* Sr2Pt6BC (P4mm, no. 99), 1 + 1 superlattice: PET-OMAD-S (machine-learned potential) enthalpy of formation -0.4 eV atom⁻¹
* KGaS2 (C2, no. 5): DFT-r2SCAN enthalpy of formation -1.2 eV atom⁻¹
* BaZnO2 (R-3m, no. 166): mBEEF (remark: doubtful: it includes the strain energy of another functional's geometry) enthalpy of formation -2.2 eV atom⁻¹
* A-type Y2O3 (P-3m1): DFT-PBEsol enthalpy of formation -3.7 eV atom⁻¹; vs observed: Y2O3 (cubic, Ia-3): formation enthalpy -3.949 eV/atom (thermochemical tables)
* Mo3Mg (Pm-3n): OFR2 (remark: doubtful: it includes the strain energy of another functional's geometry) enthalpy of formation 0.3 eV atom⁻¹
* NbIrSi (Pnma): TM (remark: doubtful: it includes the strain energy of another functional's geometry) enthalpy of formation -1.0 eV atom⁻¹
* Cs2CeI5Br (Cm, no. 8): MACE-MPA-0+D3(BJ) (machine-learned potential) enthalpy of formation -1.8 eV atom⁻¹
* Ba2OTe (P4/nmm, no. 129): MACE-MPA-0+D3(BJ) (machine-learned potential) enthalpy of formation -2.3 eV atom⁻¹
* PtSi2 (Fm-3m, no. 225): PET-OMAD-S (machine-learned potential) enthalpy of formation -0.5 eV atom⁻¹
* Cs2AgCuTe2 (P-6m2): DFT (LDA) (remark: doubtful: it includes the strain energy of another functional's geometry) enthalpy of formation -0.5 eV atom⁻¹
* LaCuAuGe2 (I-4m2, no. 119): BLYP (remark: doubtful: it includes the strain energy of another functional's geometry) enthalpy of formation -0.4 eV atom⁻¹
* CaUSi4 (I-4m2, no. 119), 1 + 1 superlattice: PET-OMat-S (machine-learned potential) enthalpy of formation -0.3 eV atom⁻¹